DFT results

formula & symmetry & system & functional & remark & result & measured \\
\hline
AlPS4 & I-4 & - & SCAN & - & mean atomic volume 22.5 Å^3/atom & AlPS4 (P222): volume 23.99 Å³/atom (diffraction) \\
cubic scandium(III) fluoride & - & - & MS2 & doubtful & directional harmonic mean hole mass ⟨1/mh*⟩⁻¹ 3.748 m₀ & - \\
hexagonal hafnium diboride & - & external pressure of 10 GPa & r²SCAN & without LO-TO splitting & highest Γ-point phonon frequency 854 cm^-1 & - \\
β-HgS & F-43m & - & GGA-PBEsol & without LO-TO splitting & highest Γ-point phonon frequency 167 cm^-1 & HgS (F-43m): highest zone-centre phonon 177 cm⁻¹ (film, optical spectra) \\
rock-salt LaTe & Fm-3m & - & GGA-PBEsol & doubtful & electrical resistivity at 300 K 24.0 μΩ-cm & resistivity 50 μΩ cm (NaCl type) \\
α-ThSi2-type lanthanum disilicide & - & - & GGA-PBEsol & - & mean atomic volume 21.0 Å^3/atom & - \\
rutile-type silicon(IV) oxide & - & - & LDA & without LO-TO splitting & highest Γ-point phonon frequency 945 cm^-1 & highest zone-centre phonon 967 cm⁻¹ (rutile (stishovite), Raman scattering) \\
TaVC & P3m1 & - & GGA-PBEsol & - & E_f -0.55 eV/atom & - \\
ZnBeSe2 & #160 & - & GGA-PBE & - & directional harmonic mean hole mass ⟨1/mh*⟩⁻¹ 0.337 m₀ & - \\
WSi & P-6m2 & - & GGA-PBE & - & ρ0λ within the basal plane 21.23 10⁻¹⁶ Ω m²; out-of-plane (c-axis) ρλ product 13.71 10⁻¹⁶ Ω m² & - \\
SnSi3 & #115 & -1.6% [100] uniaxial strain & PW91 & - & strain-induced change in total energy 2.403 meV atom⁻¹; uniaxial stress (tension positive) -2.030 GPa & - \\
AgCuAl & F-43m & - & GGA-PBEsol & - & second-order elastic constant C44 7.72 GPa; intraband plasma frequency ωp (isotropic average) 9.200 eV; ⟨ρλ⟩ (orientational average) 6.952 10⁻¹⁶ Ω m²; Poisson's ratio (Voigt–Reuss–Hill average) 0.456; vL (polycrystal) 4.125 km/s; transverse acoustic velocity vT in polycrystalline form 1.171 km/s & - \\
PtHfSi & #216 & ε_biax = -1.2% in the (001) plane & vdW-DF-C09 & - & mean atomic volume 18.4 Å^3/atom & unstrained PtHfSi (Pnma): volume 15.91 Å³/atom (diffraction) \\
SnInAuPd2 & #156 & - & r²SCAN+SOC & - & calculated band gap 0.00 eV & - \\
Cd2ZnSe3 & I-4m2 & - & GGA-PBE & - & lowest optical phonon frequency at Γ (imaginary shown as negative) 40.20 cm^-1 & - \\
Hf3MoAl2N2 & P3m1 & - & MACE-MPA-0 (machine-learned potential) & - & second-order elastic constant C44 89.53 GPa; Poisson's ratio (Voigt–Reuss–Hill average) 0.279; vL (polycrystal) 5.113 km/s; transverse acoustic velocity vT in polycrystalline form 2.829 km/s; θD from elastic constants 380.8 K & - \\
half-Heusler lithium zinc nitride & - & - & GGA-PBEsol & - & lowest optical phonon frequency at Γ (imaginary shown as negative) 340.6 cm^-1; extraordinary minus ordinary refractive index 0.000 & - \\
zincblende zinc monosulfide & - & - & PET-OMAD-S (machine-learned potential) & - & polycrystalline shear modulus in the Voigt-Reuss-Hill approximation 33.46 GPa; VRH Young's modulus 87.48 GPa; second-order elastic constant C11 102.5 GPa; second-order elastic constant C12 62.28 GPa; second-order elastic constant C44 47.07 GPa; Poisson's ratio (Voigt–Reuss–Hill average) 0.307 & shear modulus 31.5 GPa (295 K, Voigt-Reuss-Hill average of measured elastic constants), Young's modulus 74.5 GPa (zinc blende), C11 98.1 GPa (zinc blende), C12 62.7 GPa (zinc blende), C44 43.6 GPa (sphalerite, single crystal, 298 K), Poisson's ratio 0.29 (sphalerite, CVD material) \\
zinc telluride & - & ε_biax = +1.5% in the (001) plane & GGA-PBE & - & mean atomic volume 29.9 Å^3/atom & unstrained ZnTe (F-43m): volume 28.22 Å³/atom (diffraction) \\
NbNaS2 & #194 & - & GGA-PBEsol & - & mean atomic volume 17.5 Å^3/atom & volume 17.81 Å³/atom (diffraction) \\
rocksalt strontium monotelluride & - & -2% [001] uniaxial strain & GLLB-SC & - & calculated smallest valence-to-conduction band gap at the same k-point 3.931 eV & unstrained SrTe (Fm-3m): smallest direct gap 3.6 eV (optical spectroscopy) \\
diamond (carbon) & - & - & WC & - & calculated smallest valence-to-conduction band gap at the same k-point 5.641 eV & smallest direct gap 7.3 eV (diamond, Γ25'v to Γ15c) \\
muriate of potash & - & external pressure of 8 GPa & PBE0@PBE & - & calculated smallest valence-to-conduction band gap at the same k-point 8.336 eV & KCl (Fm-3m) at ambient pressure: band gap 8.7 eV \\
rocksalt lead monotelluride & #225 & - & GGA-PBEsol & - & calculated band gap 0.65 eV & band gap 0.32 eV (direct) \\
rutile-type osmium(IV) oxide & - & external pressure of 10 GPa & GGA-PBEsol & - & e-ph resistivity at 300 K (I ∥ ab) 25.34 μΩ-cm; 300 K lattice-scattering resistivity along c 29.79 μΩ-cm; EPC constant λ 0.457; electron mean free path at 300 K 7.381 nm & OsO2 (P42/mnm) at ambient pressure: resistivity 60 μΩ cm (single crystal, 300 K, approximate value), resistivity 60 μΩ cm (300 K) \\
B2 MgRh & - & - & GGA-PBEsol & - & electrical resistivity at 300 K 5.0 μΩ-cm & - \\
GaIn2ScN4 & #166 & - & PET-OMAD-S+D3(BJ) (machine-learned potential) & - & mean atomic volume 11.2 Å^3/atom & - \\
zinc-blende GaSb & F-43m & at 3 GPa & GGA-PBEsol & - & conduction-band effective mass 0.02 m₀ & GaSb (F-43m) at ambient pressure: electron mass 0.044 m_e \\
GaSc2N3 & #139 & - & TPSS & - & conduction-band effective mass 0.25 m₀ & - \\
gamma-titanium monoaluminide & #123 & +1% [110] uniaxial strain & RPBE & - & mean atomic volume 16.6 Å^3/atom & - \\
InAlP2 & #115 & - & PET-OMAD-S (machine-learned potential) & - & polycrystalline shear modulus in the Voigt-Reuss-Hill approximation 34.01 GPa; VRH Young's modulus 88.40 GPa; maximum phonon frequency at Γ (simulation cell) 408.5 cm^-1; energy of mixing ΔE_mix (reference states: InP and AlP, both in space group F-43m) 11.95 meV atom⁻¹; Poisson's ratio (Voigt–Reuss–Hill average) 0.299; vL (polycrystal) 5.655 km/s & - \\
ceria (ceric oxide) & - & ε_biax = +1% in the (001) plane & r²SCAN & without LO-TO splitting & highest Γ-point phonon frequency 441 cm^-1 & unstrained CeO2 (fluorite, Fm-3m): highest zone-centre phonon 465 cm⁻¹ \\